Computed values

HgNa₂SiS₄ (I4̄2m), fixed Na₂HgSiSe₄ cell
functional: r2SCAN
remark: without LO-TO splitting
ω_max(Γ): 470 cm⁻¹

HgGeSb₂ (R3̄m)
functional: LAK
cell volume per atom: 28 A^3/atom

Pd₂KH (Fd3̄m)
functional: mBEEF
remark: doubtful
orientationally averaged effective hole mass (harmonic average): 0.638 m_0

VLiNaKS₄ (I4̄)
functional: WC
orientationally averaged effective hole mass (harmonic average): 1.082 m_0

NbTiSi₂ (C2/m)
functional: PBEsol
compression modulus: 157 GPa

SnPtAgLi (F4̄3m)
functional: PET-OMAD-S (machine-learned potential)
compression modulus: 107 GPa

PdPt (I4₁/amd)
functional: r2SCAN
resistivity ρ at 300 K: 16 μΩ cm

LaHS₂ (P2₁/m), -3% strain applied along the [100] axis
functional: HISS
lowest optical-branch frequency at the BZ center (negative for an imaginary mode): 70.16 cm⁻¹

CdSnTe2 (R-3m), on the lattice of MgSnTe2
functional: LDA
density of electronic states g(E) within roughly 0.2 eV on either side of the Fermi level: 0.288 states/eV per atom
average Fermi velocity: 6.296 10⁵ m/s

Au₃Li₂NaC₆ (R32)
functional: PBEsol
ΔE_f: 0.3 eV atom⁻¹

NiAl₂Si (P6₃/mmc), fixed Mg₂NiSi cell
functional: HSE06
density of electronic states g(E) within roughly 0.2 eV on either side of the Fermi level: 0.505 states/eV per atom

Sn₂Ca₄Se₇S (Pm)
functional: PBEsol
cell volume per atom: 25 A^3/atom

PdPtTe₃S (P3m1)
functional: rVV10
cell volume per atom: 24 A^3/atom

AlCo (R3̄m)
functional: HSE06
calculated energy gap: 0.0 eV
measured: AlCo (Pm-3m): band gap = 0 eV (metallic, no gap)

Cu₂SiS₃ (Imm2), fixed Cu₂GeS₃ cell
functional: HSE06
calculated energy gap: 1.1 eV
measured: unstrained Cu2SiS3 (Cc): band gap = 2.56 eV (powder)

Zn₄SiGe₃N₈ (P1)
functional: PBEsol
static dielectric constant: 10

SrCdS2O8 (P-3m1)
functional: HSE06
calculated energy gap: 6.1 eV

CdPbSe₂ (R3̄m), +1% strain applied along the [0001] axis
functional: PET-MAD-S 1.6 (machine-learned potential)
E_strain: 0.464 meV per atom
uniaxial stress σ (positive in tension): 0.573 GPa

VTaGe (Imma)
functional: MACE-MPA-0 (machine-learned potential)
ΔE_f: -0.2 eV atom⁻¹

GaCoIrSc (F4̄3m)
functional: PBEsol
compression modulus: 188 GPa

hexagonal ZrO (P6̄2m), +1.6% strain applied along the [11̄00] axis
functional: HSE12
calculated energy gap: 0.0 eV

Na₂Rb₂STe (P4mm)
functional: PBEsol
electron band mass: 0.24 m_0

SnRbAs (P3m1)
functional: PBEsol
electron band mass: 0.15 m_0

LiLuSTe (R3̄m)
functional: LDA
cell volume per atom: 23 A^3/atom

PdPtFeTa (I4̄m2), under biaxial strain of -1% in the (001) plane
functional: PBEsol
cell volume per atom: 14 A^3/atom

ZnSrSb (P6₃/mmc)
functional: PBEsol
lowest optical-branch frequency at the BZ center (negative for an imaginary mode): -51.06 cm⁻¹

ZnBa₂SeO₆ (Fm3̄m)
functional: PBEsol
longitudinal sound velocity v_l (polycrystalline): 5.604 km/s
transverse acoustic velocity v_T in polycrystalline form: 2.972 km/s
θ_D from the mean sound velocity: 425.7 K

AlCoGe (P4/nmm), under biaxial strain of -1% in the (110) plane
functional: PBEsol+DMFT
largest screened d-shell local moment in the paramagnetic phase: 0.257 μB
largest instantaneous d-shell moment m_inst: 1.349 μB
quasiparticle mass enhancement: 1.454

Ga3PBi2 (P3m1)
functional: r2SCAN
cell volume per atom: 28 A^3/atom

Pt2Si (I4/mmm)
functional: PBEsol
ΔE_f: -0.5 eV atom⁻¹
measured: formation enthalpy = -190 kJ/mol (298.15 K, calorimetry)

PdNiRh₄La₂B₂ (I4/mmm)
functional: HSE12
cell volume per atom: 15 A^3/atom

Zr₄C₃P (Pm3̄m)
functional: LDA
density of electronic states g(E) within roughly 0.4 eV on either side of the Fermi level: 0.242 states/eV per atom
G_VRH: 146.8 GPa
polycrystalline Young's modulus (Hill): 358.3 GPa
maximum zone-centre phonon frequency ω_max of the modelled cell: 515.4 cm⁻¹
E_mix (ref. ZrC and ZrP, both Fm3̄m): 203.3 meV per atom
Voigt-Reuss-Hill Poisson ratio ν_VRH: 0.220